Computed values

Q: What does PBEsol give for HfZrN2 [P4/mmm] (+2.4% biaxial strain in the (001) plane, other dimensions held)?
A: The density of states within about 0.2 eV of the Fermi level is 0.325 states/eV per atom, the mean Fermi velocity is 9.737 10⁵ m/s, the energy relative to the unstrained cell is 25.98 meV/atom and the mean in-plane stress, positive in tension is 14.62 GPa.

Task: estimate the PBE result for tetragonal Li2PbIn [No. 123].
Answer: volume 21 Å³/atom

Q: What does PBE give for orthorhombic Ni2InBi [No. 31] (ε_[010] = +1.2%, uniaxial)?
A: The density of states within about 0.2 eV of the Fermi level is 0.682 states/eV per atom, the energy relative to the unstrained cell is 0.511 meV/atom and the uniaxial stress, positive in tension is 0.465 GPa.

Q: What does MACE-MPA-0 (machine-learned potential) give for tetragonal LiCa2GaO4 [No. 123]?
A: The volume is 12 Å³/atom.

Task: estimate the rigid-ion Morse (force field) result for monoclinic Sn3Si2GeO12 [No. 3].
Answer: volume 15 Å³/atom

Task: estimate the PBE result for Ni3N [P6322] (+1% biaxial strain in the (0001) plane).
Answer: volume 10 Å³/atom

Task: estimate the PBE result for tetragonal RbZn4As3 [No. 123] (under biaxial strain of +1.5% in the (001) plane).
Answer: lattice constant a 4.279 Å, lattice constant c 10.36 Å, density 5.005 g/cm³, mean distance to the nearest neighbour 2.704 Å, shortest distance from Zn to its first shell of neighbours 2.534 Å and longest distance from Zn to its first shell of neighbours 2.683 Å
In the lab, unstrained RbZn4As3 (P4/mmm) shows a = 4.171, c = 10.355 Å (200 K, diffraction).

Q: What does LDA give for CdZnSe2 [R3m] (+2% biaxial strain in the (0001) plane, other dimensions held)?
A: The mean distance to the nearest neighbour is 2.493 Å, the shortest distance from Cd to its first shell of neighbours is 2.601 Å and the longest distance from Cd to its first shell of neighbours is 2.625 Å.

Task: estimate the GFN1-xTB (tight binding) result for orthorhombic ordered Ge0.375Si0.625 [No. 35] (ε_[010] = +0.8%, uniaxial) (remark: without LO-TO splitting).
Answer: highest zone-center phonon 435 cm-1

Task: estimate the CHGNet 0.3.0 (machine-learned potential) result for rhombohedral Li2SbNbO6 [No. 148].
Answer: volume 11 Å³/atom

Task: estimate the PBEsol result for Ga4Al2As5Sb [Pm].
Answer: lowest optical phonon at the zone centre (negative if imaginary) 48.38 cm⁻¹

Q: What does rVV10 give for hexagonal ThCo2 [No. 191] (remark: doubtful: the average over energy may be far from the value at the Fermi level itself, and can even change the other way)?
A: The density of states within about 0.2 eV of the Fermi level is 1.332 states/eV per atom.

Task: estimate the LDA result for Ir2Au2Ga3Sn3 [Pm].
Answer: formation energy -0.2 eV/atom

Q: What does CHGNet 0.3.0 (machine-learned potential) give for trigonal ordered Mg0.5Zn0.5Te [No. 156] (under biaxial strain of +4.5% in the (11-20) plane)?
A: The volume is 33 Å³/atom.

Q: What does PET-MAD-S 1.6 (machine-learned potential) give for TlGaPAs [Pmm2] (remark: without LO-TO splitting)?
A: The highest zone-center phonon is 306 cm-1.

Task: estimate the SCAN result for cubic MnRh [No. 221] (remark: doubtful).
Answer: density of states within about 0.2 eV of the Fermi level 0.783 states/eV per atom and mean Fermi velocity 4.171 10⁵ m/s

Q: What does PBE give for TiAl3-type VPd3 (remark: not the ground state)?
A: The volume is 15 Å³/atom.
Measurements on it find a volume of 14.34 Å³/atom (diffraction).

Q: What does r2SCAN give for tetragonal NiCu2Zn [No. 123]?
A: The density of states within about 0.2 eV of the Fermi level is 0.274 states/eV per atom and the mean Fermi velocity is 6.562 10⁵ m/s.

Task: estimate the PET-MAD-S 1.6 (machine-learned potential) result for Cd4BeTe5 [R3m].
Answer: shear modulus (Hill average) 13.80 GPa, Young's modulus (Hill average) 37.15 GPa, elastic constant C11 58.79 GPa, elastic constant C12 29.48 GPa, elastic constant C13 27.81 GPa and elastic constant C33 76.78 GPa

Q: What does r2SCAN give for rhombohedral Ti2VTa2C5 [No. 166] (under biaxial strain of -0.75% in the (0001) plane)?
A: The energy relative to the unstrained cell is 2.333 meV/atom and the mean in-plane stress, positive in tension is -4.933 GPa.

Task: estimate the r2SCAN+rVV10 result for trigonal MoSnS3Se [No. 156] (remark: doubtful).
Answer: density of states within about 0.2 eV of the Fermi level 0.202 states/eV per atom

Task: estimate the r2SCAN result for cubic Li2Y [No. 227].
Answer: volume 24 Å³/atom

Task: estimate the HSE06 result for tetragonal PbTi2SnO6 [No. 123].
Answer: calculated smallest direct gap 2.258 eV

Task: estimate the rev-vdW-DF2 result for monoclinic Pb3SnO4 [No. 6] (under biaxial strain of -1% in the (001) plane).
Answer: longest distance from O to its first shell of neighbours 2.462 Å and strain normal to the (001) plane 0.523 %

Q: What does MS2 give for trigonal CdSiAsF [No. 156]?
A: The density of states within about 0.2 eV of the Fermi level is 0.323 states/eV per atom.

Task: estimate the PBEsol result for rhombohedral Y2Sc3Al2N7 [No. 160] (under biaxial strain of +0.5% in the (0001) plane).
Answer: energy relative to the unstrained cell 0.729 meV/atom and mean in-plane stress, positive in tension 2.266 GPa

Q: What does PBEsol give for tetragonal SiWO5 [No. 107]?
A: The volume is 15 Å³/atom.

Q: What does PBE give for Mg6ZnSn [P4/mmm]?
A: The formation energy is -0.1 eV/atom.

Task: estimate the HSE06@PBE result for 6H-ZnS (under biaxial strain of -0.8% in the (0001) plane).
Answer: calculated smallest direct gap 3.442 eV
When unstrained ZnS (6H, P63mc) is measured, the band gap is 3.84 eV.

Task: estimate the HSE06@PBE result for α-SnS (remark: doubtful).
Answer: calculated band gap 1.3 eV
When SnS (Pnma) is measured, the band gap is 1.08 eV (300 K, optical absorption).

Q: What does WC give for Hf2ZrC3 [I4/mmm]?
A: The volume is 12 Å³/atom.

Task: estimate the SevenNet-l3i5 (machine-learned potential) result for monoclinic ordered RuGe0.25Si0.75 [No. 6].
Answer: lowest optical phonon at the zone centre (negative if imaginary) 89.86 cm⁻¹